Computed values

BaSr2O3 [P-3m1] by HSE06 hybrid DFT => theoretical minimum vertical gap between the valence and conduction bands 4.15 eV
Ca33Mn4GeO38 [R3] by r2SCANh => theoretical SOC-corrected band gap 3.43 eV, ρ 3.61 g/cc, formation energy with respect to competing phases 42 meV atom⁻¹
Th₄Mg₃Si₂ (110) surface [Amm2] by r2SCAN meta-GGA => work function φ 3.5 eV
RbAgHfTe₂S [P2₁/m] by r2SCAN meta-GGA => E_f -1.1 eV/atom
MgRu₃Os₃Al₂Si₇ (101̄) surface [P1̄] by r2SCAN+rVV10 (remark: about 0.7 eV more on a face of like energy) => χ (semilocal DFT) 3.16 eV, VBM depth below vacuum (semi-local functional) 3.58 eV
L12 Mn₃Ge by r2SCAN meta-GGA => largest local moment 3.51 μB, magnetisation μ_0M 0.00 T, unsigned degree of spin polarisation at E_F 0.00 %, ferromagnetic stabilization energy relative to the lowest competing magnetic order -115 meV per magnetic atom [lab value: ordered moment = 0.87 μB (powder, for Mn, saturation magnetisation per Mn); Mn3Ge (D0_22, I4/mmm): saturation magnetisation = 0.09 T (298 K)]
hexagonal YGaO₃ [P6₃cm] by HSE06 hybrid DFT => theoretical minimum vertical gap between the valence and conduction bands 4.76 eV
Sc₅Rh₂ [C2/c] by r2SCAN meta-GGA => V/N 21 Å^3/atom
Mg3B2N4 [P2/c], (110) surface by r2SCAN meta-GGA => specific surface energy 0.9 J m-2
Na₂₆Li₂Mg₂₄RhBi₂₅ (001) surface [P4] by r2SCAN meta-GGA (remark: on the first side of (001), next to Rh) => E_a(CH₄* dissociation, r2SCAN) 0.73 eV, ΔE‡_diss from CH₄(g) (r²SCAN) 0.61 eV, r2SCAN TS energy for CH₄ dissociation relative to the gas-phase molecule and clean surface 0.61 eV
SrO2 [I4/mmm] by r2SCAN meta-GGA => modulus of rigidity (G) 49 GPa, Young's modulus 123 GPa
YNi₂Zn₃ [P6/mmm] by r2SCAN meta-GGA => E_f -0.4 eV/atom
TlCu₃O₂ (0001) surface [R3̄m] by r2SCAN+U+rVV10 => specific surface energy 0.2 J m-2
Ac₂Pd₆Si (001) surface [P4mm] by RPBE (remark: on the AcPd side of (001), with the saddle 0.42 eV below the gas) => activation barrier E_a for dissociating gaseous CO₂ on the surface, calculated with the RPBE functional 0.00 eV
FeTi₅Sn₂O₁₆ [C2/m] by r2SCAN+U => magnetic moment 0.0 μB/atom
Ca₇Cd₄Sb₄Te₅ [R3̄m] by r2SCAN meta-GGA => electronic part of the relative permittivity at the r²SCAN level 8.50
CaB₂O₄ (100) surface [I4̄] by r2SCAN meta-GGA (remark: may be polar) => specific surface energy 3.2 J m-2
Sc₃Ge₆SbTe₁₂ [P1̄] by a fit to the RPA's screening (on r2SCAN's bands) => range-separation parameter 1.18 Å⁻¹
Mo₁₅Se₁₉ [P6₃/m] by r2SCAN meta-GGA => E_f -0.6 eV/atom
Ag₂In₂TeSe₃ [C2] by HSE06 hybrid DFT => theoretical minimum vertical gap between the valence and conduction bands 0.92 eV, theoretical SOC-corrected band gap 0.81 eV
Pt₁₂AlSn₈Sb₃Te₁₂ [P1] by r2SCAN+rVV10 => E_f -0.6 eV/atom
IrIn₃₁Sb₃₂ [Cm] by RPBE (remark: +2.96 eV on another face) => ΔE_C (RPBE) 2.61 eV
GaCrRh₂O₆ [C2/c] by HSE06 hybrid DFT => theoretical minimum vertical gap between the valence and conduction bands 3.19 eV, ρ 7.00 g/cc, formation energy with respect to competing phases 30 meV atom⁻¹
CaY₂O₄ [Cmcm] by DFT (PBEsol) => magnetic moment 0.0 μB/atom